DFT results

We ran r2SCAN meta-GGA on Zr2SnC MAX phase in P6_3/mmc, no. 194 (remark: without LO-TO splitting) and found that its top optical phonon is 552 cm⁻¹.
We ran r2SCAN meta-GGA on Ba3MoO6 in C2/m, no. 12 (remark: without LO-TO splitting) and found that its top optical phonon is 759 cm⁻¹.
We ran r2SCAN+rVV10 on LuPS4 in P2_1/c, no. 14 (remark: without LO-TO splitting) and found that its top optical phonon is 639 cm⁻¹.
When Ba2Ti4O9F2 in C2/m, no. 12 is calculated with r2SCAN meta-GGA (remark: without LO-TO splitting), the top optical phonon is 865 cm⁻¹.
We ran r2SCAN meta-GGA on Cu3Au-type ScPt3 (remark: without LO-TO splitting) and found that its top optical phonon is 227 cm⁻¹.
When Ca3Al2P4 in C2/c, no. 15 is calculated with r2SCAN meta-GGA (remark: without LO-TO splitting), the top optical phonon is 435 cm⁻¹.
When KBiF6 in Ia-3, no. 206 is calculated with r2SCAN meta-GGA (remark: has imaginary modes; without LO-TO splitting), the top optical phonon is 563 cm⁻¹.
When Ba3Mn2S6 in I4/mmm is calculated with r2SCAN+rVV10 (remark: without LO-TO splitting), the top optical phonon is 348 cm⁻¹.
We ran r2SCAN+rVV10 on orthorhombic SiSe2 (remark: without LO-TO splitting) and found that its top optical phonon is 505 cm⁻¹. Experiment gives it a highest zone-centre phonon of 515 cm⁻¹ (bulk chain structure of edge-sharing tetrahedra, Raman).
We ran r2SCAN+rVV10 on La3AlO in Pm-3m, no. 221 (remark: without LO-TO splitting) and found that its top optical phonon is 361 cm⁻¹.
When CaCu2F6 in C2/m, no. 12 is calculated with r2SCAN meta-GGA (remark: without LO-TO splitting), the top optical phonon is 510 cm⁻¹.
When BaLaAgTe3 in P21/m is calculated with r2SCAN+rVV10 (remark: without LO-TO splitting), the top optical phonon is 147 cm⁻¹.
When ErCoO3 in Pnma, no. 62 is calculated with r2SCAN+U (remark: without LO-TO splitting), the top optical phonon is 685 cm⁻¹.
When Sr2SnSe3 in Immm, no. 71 is calculated with r2SCAN+rVV10 (remark: has imaginary modes; without LO-TO splitting), the top optical phonon is 164 cm⁻¹.
We ran r2SCAN meta-GGA on CaCuMgF6 in P-31c, no. 163 (remark: without LO-TO splitting) and found that its top optical phonon is 528 cm⁻¹.
When NbP2S8 in P-4n2 is calculated with r2SCAN meta-GGA (remark: without LO-TO splitting), the top optical phonon is 651 cm⁻¹.